Computed values

formula, space group, theory, result, observed
MnTa2O6, P42/mnm, r2SCAN+U, volume 11.8 Å³/atom, MnTa2O6 (Pbcn): volume = 11.71 Å³/atom (diffraction)
tetragonal BaBiCuS3, P4/nmm, r2SCAN meta-GGA, energy of formation -1.03 eV/atom, -
KLi2Bi, P63/mmc, HSE06 hybrid DFT, calculated band gap 0.61 eV, -
orthorhombic PtGeS, Pmn21, r2SCAN meta-GGA, density 9.39 g/cm³; cohesive energy 4.82 eV/atom, -